Simulation summary

compound  system  measured  functional  lattice parameter along the a axis [angstrom]  ρ_calc [g/cm3]  mean distance to the closest neighbouring atom [angstrom]  distance from aluminum to the closest atom in its first coordination shell [angstrom]  maximum distance from Al to its first-shell neighbors [angstrom]  mean transverse normal strain [%]
L21 NbRu₂Al  uniaxially strained by +1% along [111]  unstrained NbRu2Al (Fm-3m): a = 6.15 Å (295 K, powder X-ray diffraction)  r²SCAN  6.164  9.136  2.661  2.661  2.692  -0.275